Calculated properties

- TaNb3C4 (C2/m), at 1.5 GPa: DFT (PBEsol) average volume per atom 10.9 Å³/atom
- zirconium(III) nitride (No. 194), -3% (0001) biaxial strain: WC average volume per atom 11.4 Å³/atom [experiment: unstrained ZrN (Fm-3m): volume = 11.99 Å³/atom (diffraction)]